First-principles data

HSEsol run on spinel MnCr₂S₄ (Fd3̄m) finished: enthalpy of formation = -1.16 eV atom⁻¹
rev-vdW-DF2 run on OsAl2 (I4/mmm) finished: enthalpy of formation = -0.54 eV atom⁻¹
rVV10 run on SrIn2O4 (Pnma) finished: enthalpy of formation = -2.15 eV atom⁻¹
DFT-PBEsol run on hexagonal ZrIrSn (P6̄2c) finished: enthalpy of formation = -0.78 eV atom⁻¹
B3LYP run on B20 CrSi finished: enthalpy of formation = 0.17 eV atom⁻¹; vs measured: formation enthalpy -53.3 kJ/mol (298 K, Knudsen effusion mass spectrometry)
revTPSS run on tetragonal Pb₃O₄ (P4₂/mbc) finished: enthalpy of formation = -1.01 eV atom⁻¹; vs measured: formation enthalpy -171.7 kcal/mol (red lead, 298 K)
DFT-PBE run on orthorhombic GeS₂ (remark: it relaxed far from the starting structure) finished: enthalpy of formation = -0.33 eV atom⁻¹; vs measured: GeS2 (P21/c): formation enthalpy -125 kJ/mol (at 298 K, by fluorine bomb calorimetry)
DFT-HSE06 run on cubic Rb₂TeI₆ (Fm3̄m) finished: enthalpy of formation = -0.84 eV atom⁻¹